## ilmenite-type MgGeO3 (space group R-3), +0.5% uniaxial strain along [0001]
WC results
theoretical E_g (direct): 4.144 eV
experiment: unstrained MgGeO3 (Pbca): optical gap = 5.68 eV (polycrystal, 295 K, diffuse reflectance)

## tetragonal Zr2CaSrN4 (space group P4mm, no. 99), in the SrCaTi2N4 lattice
hybrid DFT (HSE06) results
theoretical E_g (direct): 2.156 eV

## trigonal B2NP (space group P3m1, no. 156), +1% (10-10) biaxial strain
GFN1-xTB (tight binding) results
theoretical E_g (direct): 0.969 eV

## monoclinic AuRbSeTe2 (space group C2/c, no. 15)
DFT (r2SCAN) results
theoretical E_g (direct): 0.885 eV

## cubic Mg4SSe3 (space group Pm-3m, no. 221), at 12 GPa
hybrid DFT (HSE06) results
theoretical E_g (direct): 3.063 eV

## rhombohedral BiRbSTe (space group R3m, no. 160)
GW (G0W0@r2SCAN) results
theoretical E_g (direct): 2.254 eV

## α-mercuric sulfide
sX-LDA results
theoretical E_g (direct): 2.025 eV
experiment: band gap = 2.0 eV (hexagonal, 300 K)

## hexagonal SrKCO3F (space group P-6m2, no. 187), -2% (0001) biaxial strain
DFT (r2SCAN) results
theoretical E_g (direct): 4.767 eV
experiment: unstrained SrKCO3F (P-6m2): optical gap = 6.36 eV (single crystal, UV transmission cut-off wavelength)

## trigonal Al2GaBP4 (space group P3m1, no. 156)
hybrid DFT (HSE06) results
theoretical E_g (direct): 1.547 eV

## rhombohedral NbTaRb2O6 (space group R3m, no. 160)
hybrid DFT (HSE06) results
theoretical E_g (direct): 3.446 eV

## rhombohedral AlB4N5 (space group R3m, no. 160), at 20 GPa
r2SCANh results
theoretical E_g (direct): 5.369 eV

## BiSbSSe2 (space group P3m1)
evGW@r2SCAN results
theoretical E_g (direct): 0.707 eV

## orthorhombic Mg3PbSe2Te2 (space group Amm2, no. 38)
hybrid DFT (HSE06) results
theoretical E_g (direct): 2.873 eV
hole conductivity effective mass (directional harmonic mean): 0.733 m_0

## monoclinic Al2In2PAs3 (space group Cm, no. 8), in the Ga2Al2PAs3 lattice
N12-SX results
theoretical E_g (direct): 1.806 eV

## rhombohedral SnRbSb (space group R3m, no. 160)
HSE12s results
theoretical E_g (direct): 0.677 eV

## trigonal TlPbRbBr6 (space group P312, no. 149)
DD-r2SCANH results
theoretical E_g (direct): 3.579 eV

## monoclinic AuAg2Na3F6 (space group C2/m, no. 12), +1.6% biaxial strain parallel to (001), zero out-of-plane strain
DFT (r2SCAN) results
theoretical E_g (direct): 2.439 eV

## cubic InRhTiMg (space group F-43m, no. 216), in the MgTiRhAl lattice
DD-r2SCANH results
theoretical E_g (direct): 1.682 eV

## monoclinic gallia, +2.4% biaxial strain parallel to (100), zero out-of-plane strain
TM results
theoretical E_g (direct): 2.123 eV
experiment: unstrained Ga2O3 (β, C2/m): smallest direct gap = 4.9 eV (ARPES)

## trigonal Mg2SrF6 (space group P-31m, no. 162)
DFT (PBEsol) results
theoretical E_g (direct): 7.133 eV

## orthorhombic mercury oxide, strained +2.25% in shear between [100] and [001]
HSE06+D3 results
remark: doubtful: two programs disagree under rVV10
theoretical E_g (direct): 3.029 eV

## Sr4S3Se (space group P4/mmm), at 0.5 GPa
hybrid DFT (HSE06) results
theoretical E_g (direct): 3.266 eV

## rhombohedral Pb5S2Se2Te (space group R3m, no. 160), -1% uniaxial deformation along [0001]
hybrid DFT (HSE06) results
theoretical E_g (direct): 0.840 eV
strain energy: 0.459 meV atom⁻¹
uniaxial stress (+ tensile, − compressive): -0.499 GPa

## TaNO (space group C2/m), -4.5% uniaxial strain along [001], other dimensions held
HISS+SOC results
theoretical E_g (direct): 4.215 eV
experiment: unstrained TaNO (C2/m): smallest direct gap = 2.59 eV (powder, optical)

## monoclinic Si2GeSn (space group Cm, no. 8)
HSE12s results
theoretical E_g (direct): 0.510 eV

## orthorhombic Sr3BaSbBr5 (space group Imm2, no. 44), -1.6% (010) biaxial strain
hybrid DFT (HSE06) results
theoretical E_g (direct): 1.995 eV

## Ag2CdGeSe2Te2 (space group Fmm2), on the lattice of Ag2CdSiSe2Te2
DFT (r2SCAN) results
remark: doubtful: the gap is so narrow that the bands may be crossed or inverted
theoretical E_g (direct): 0.041 eV

## tetragonal Ca2SSe (space group P4/mmm, no. 123), +1.5% (001) biaxial strain
r2SCAN0 results
theoretical E_g (direct): 4.245 eV

## HfOSe (space group P4/nmm)
hybrid DFT (HSE06) results
theoretical E_g (direct): 1.647 eV

## Cd3Zn3SeTe5 (space group P3m1)
DFT (r2SCAN) results
theoretical E_g (direct): 0.763 eV

## cubic Sr3SiO5 (tristrontium silicate) (space group P-43m, no. 215)
M05 results
theoretical E_g (direct): 5.713 eV

## tetragonal Bi2MgCaCs2 (space group P-4m2, no. 115)
hybrid DFT (HSE06) results
theoretical E_g (direct): 1.245 eV